{"compound": "cubic NbRuAs", "space_group": "No. 216", "method": "AK13", "calculated min. direct gap [eV]": 1.756}
{"compound": "half-Heusler TiCoSb", "space_group": "F-43m", "system": "+0.75% biaxial strain in the (001) plane", "method": "GW (G0W0@PBE)", "calculated min. direct gap [eV]": 2.046}
{"compound": "rhombohedral Ga2AlBP4", "space_group": "No. 160", "system": "lattice fixed to that of Ga2AlBAs4", "method": "HSE06", "calculated min. direct gap [eV]": 1.335}
{"compound": "tetragonal Li6S2Se", "space_group": "No. 139", "system": "-0.75% (001) biaxial strain", "method": "LDA+SOC", "calculated min. direct gap [eV]": 3.178}
{"compound": "monoclinic Ga2AlP2As", "space_group": "No. 8", "method": "HSEsol", "calculated min. direct gap [eV]": 2.279}
{"compound": "γ-InSe", "space_group": "No. 160", "system": "under uniaxial strain of +3% in the [1-100] direction", "method": "B3LYP", "calculated min. direct gap [eV]": 1.075, "expt.": "unstrained InSe (rhombohedral, R3m): smallest direct gap 1.35 eV"}
{"compound": "trigonal Mg2Al2S3Te2", "space_group": "No. 164", "system": "pressurized to 4.5 GPa", "method": "DD-RSH-CAM+SOC", "calculated min. direct gap [eV]": 3.997}
{"compound": "trigonal Cd3ZnS3Te", "space_group": "No. 156", "system": "-3% (0001) biaxial strain", "method": "PBE0", "calculated min. direct gap [eV]": 1.040}
{"compound": "AlAs", "system": "-2% (111) biaxial strain", "method": "r2SCAN", "calculated min. direct gap [eV]": 2.729, "expt.": "unstrained AlAs (F-43m): smallest direct gap 3.0 eV (300 K)"}
{"compound": "rhombohedral CsScTe2", "space_group": "No. 166", "method": "evGW0@r²SCAN", "calculated min. direct gap [eV]": 2.900}
{"compound": "Ag2ZrCl6", "space_group": "R-3", "system": "+2% biaxial strain in the (0001) plane, other dimensions held", "method": "MGGAC", "calculated min. direct gap [eV]": 3.167}
{"compound": "orthorhombic Ba3CaSe4", "space_group": "No. 65", "system": "lattice fixed to that of Ba3CaTe4", "method": "DD-RSH-CAM+SOC", "calculated min. direct gap [eV]": 3.481}
{"compound": "PbMgC2O6", "space_group": "R-3", "system": "on the lattice of BaMgC2O6", "method": "rVV10+U+SOC", "calculated min. direct gap [eV]": 3.640}
{"compound": "cubic RbKNaAs", "space_group": "No. 216", "system": "lattice fixed to that of RbKNaSb", "method": "SCAN+rVV10", "calculated min. direct gap [eV]": 0.633}
{"compound": "monoclinic Ba2LaTaO6", "space_group": "No. 12", "system": "pressurized to 5 GPa", "method": "r²SCAN+D3(BJ)+SOC", "calculated min. direct gap [eV]": 4.234}
{"compound": "β-BeO", "system": "under uniaxial strain of +3% in the [100] direction", "method": "HISS", "calculated min. direct gap [eV]": 10.19, "expt.": "unstrained BeO (P63mc): band gap 10.6 eV"}
{"compound": "monoclinic SrZnP", "space_group": "No. 12", "method": "HSE06", "calculated min. direct gap [eV]": 1.343}
{"compound": "wurtzite ZnS", "system": "under uniaxial strain of -4.5% in the [1-100] direction", "method": "HSE06", "calculated min. direct gap [eV]": 3.316, "expt.": "unstrained ZnS (2H, P63mc): band gap 3.89 eV"}
{"compound": "CsRb2KF4", "space_group": "Imm2", "method": "PBEsol", "calculated min. direct gap [eV]": 4.930}
{"compound": "triclinic NaScGeBr3Cl3", "space_group": "No. 1", "method": "LC-ωPBE", "calculated min. direct gap [eV]": 9.108}
{"compound": "Ba2AlTaO6", "space_group": "Fm-3m", "system": "on the lattice of Sr2AlTaO6", "method": "GW (G0W0@r²SCAN)", "calculated min. direct gap [eV]": 5.576}
{"compound": "tetragonal Ca3SnSe4", "space_group": "No. 123", "system": "(001) biaxial strain, ε∥ = -2.4%, ε⊥ = 0", "method": "HSEsol", "calculated min. direct gap [eV]": 0.348}
{"compound": "tetragonal CsRb3S2", "space_group": "No. 115", "method": "HSEsol", "calculated min. direct gap [eV]": 2.895, "direction-averaged hole mass mh (harmonic mean) [m₀]": 2.033, "isotropic shear modulus μ (Hill approximation) [GPa]": 7.54, "Young's modulus (Voigt–Reuss–Hill average) [GPa]": 19.83, "elastic stiffness coefficient c11 [GPa]": 27.55, "elastic stiffness coefficient c12 [GPa]": 14.79}
{"compound": "CeNI", "space_group": "P4/nmm", "method": "B3PW91", "calculated min. direct gap [eV]": 2.557}
{"compound": "monoclinic Ga3P2Sb", "space_group": "No. 8", "system": "lattice fixed to that of Ga3As2Sb", "method": "MGGAC", "calculated min. direct gap [eV]": 0.697, "expt.": "Ga3P2Sb (alloy, F-43m): band gap 1.65 eV (film)"}
{"compound": "rhombohedral CdZn2In2O6", "space_group": "No. 160", "system": "pressurized to 10 GPa", "method": "N12", "calculated min. direct gap [eV]": 0.947}
{"compound": "cubic CdS", "space_group": "No. 216", "system": "under uniaxial strain of -1% in the [110] direction", "method": "LDA", "calculated min. direct gap [eV]": 0.780, "expt.": "unstrained CdS (sphalerite, F-43m): band gap 2.4 eV"}
{"compound": "orthorhombic Ba2MgSe3", "space_group": "No. 71", "method": "revM06", "calculated min. direct gap [eV]": 4.348, "median optical transition energy [eV]": 8.065}
{"compound": "CsCu2BiCl6", "space_group": "R-3", "system": "at 1 GPa", "method": "HSE06", "calculated min. direct gap [eV]": 3.637}
{"compound": "rhombohedral Be2Zn3Se4Te", "space_group": "No. 160", "system": "-3% (11-20) biaxial strain", "method": "DD-PBE0", "calculated min. direct gap [eV]": 2.473}
{"compound": "trigonal CsYHgBr6", "space_group": "No. 149", "system": "pressurized to 2 GPa", "method": "evGW@r²SCAN", "calculated min. direct gap [eV]": 4.597}
{"compound": "trigonal In2Al4P3As3", "space_group": "No. 156", "method": "PBEsol", "calculated min. direct gap [eV]": 0.882}